Simulation summary

Compound	Space group	System	Functional	Result	expt.
BaScTe2F	P4/mmm	-	HSE	theoretical smallest valence-to-conduction band gap at the same k-point 0.955 eV	-
YLuSn	P4/nmm	-	r²SCAN	heat of formation -0.72 eV atom⁻¹	-
FeCuP2O6	R3	-	GGA-PBEsol	density ρ 3.269 g/cm3; average nearest-neighbor distance ⟨dNN⟩ 1.627 Å; a 5.385 Å; lattice constant c 16.83 Å; average nearest-neighbor distance at the 6-coordinate P site 2.225 Å	-
Cd3Be3S2Se4	P3m1	-	r²SCAN	heat of formation -0.75 eV atom⁻¹	-
Na2LaScTe4	P2/m	-	GGA-PBEsol	average nearest-neighbor distance at the 6-coordinate La site 3.157 Å	-
Ti2Fe2RhPdAl2	P-4m2	-	v2-sregTM	maximum local spin moment 0.715 Bohr magnetons	-
W5Mo7	P2/m	ε_biax = +2% in the (001) plane	MS2	theoretical energy band gap 0.00 eV	-
BaLiBi	P6_3/mmc	-	r²SCAN	elastic tensor component C13 17.09 GPa; elastic tensor component C33 43.43 GPa; elastic tensor component C44 24.75 GPa; Voigt-Reuss-Hill Poisson ratio ν_VRH 0.184; longitudinal wave velocity of the polycrystalline aggregate 3.223 km s⁻¹; polycrystalline transverse sound velocity 2.007 km s⁻¹	-
Sr2Cu2Al	R-3m	-	r²SCAN	mean atomic volume 29.3 Å³/atom	-
AuCu3Sn4	C2/m	-	GGA-PBEsol	electronic DOS in a window of about ±0.2 eV centered on the Fermi energy 0.317 states/eV per atom	-
KSnS2	R-3m	-	LDA	heat of formation -0.95 eV atom⁻¹	-
BaAgN	C2/c	-	HSE12s	theoretical smallest valence-to-conduction band gap at the same k-point 1.209 eV	-
Ni2Co5Cu	Cmmm	cell parameters taken from Pt2Co5Cu	r²SCAN	total magnetic moment per atom 1.38 Bohr magnetons per atom	-
GaGeP	P3m1	-	GGA-PBEsol	elastic tensor component C13 34.05 GPa; elastic tensor component C33 168.2 GPa; elastic tensor component C44 45.89 GPa; median optical excitation energy 3.754 eV; Voigt-Reuss-Hill Poisson ratio ν_VRH 0.228; Vickers hardness (empirical model) 7.820 GPa	-
Pb2ZnWO6	I4/m	-	GAM	mean atomic volume 13.5 Å³/atom	-
RuIrCu3Al5	Cm	-	HSE	electronic DOS in a window of about ±0.2 eV centered on the Fermi energy 0.243 states/eV per atom	-
C12H8O2S	C2/c	pressure: 1.5 GPa	rVV10	mean atomic volume 9.4 Å³/atom	C12H8O2S (C2/c) at ambient pressure: volume = 10.61 Å³/atom (173 K, diffraction)
chalcopyrite CuBS2	-	ε_biax = -1.6% in the (100) plane	PET-OMAD-S (machine-learned potential)	mean atomic volume 13.5 Å³/atom	-
BaSrMgGa2Sb4	Cm	-	r²SCAN	heat of formation -0.69 eV atom⁻¹	-
Ti3HfC4	Cmmm	ε_biax = -3% in the (001) plane	rSCAN	electronic DOS in a window of about ±0.2 eV centered on the Fermi energy 0.130 states/eV per atom	-
Co3Al2	P4/mmm	ε_biax = +1.5% in the (001) plane	GGA-PBEsol	out-of-plane strain normal to (001) -1.904 %	-
La2NiAs	Pnma	-	HSE12	mean atomic volume 24.8 Å³/atom	-
MgTiN2	Pnma	-	SG4	electron band mass 0.68 m₀	-
MnPt6In	P4/mmm	[110]–[001] shear strain: +3.6%	r²SCAN	average nearest-neighbor distance ⟨dNN⟩ 2.748 Å; shortest center-to-vertex distance in the Pt coordination polyhedron 2.728 Å; first-shell Pt bond distance (max.) 2.900 Å	-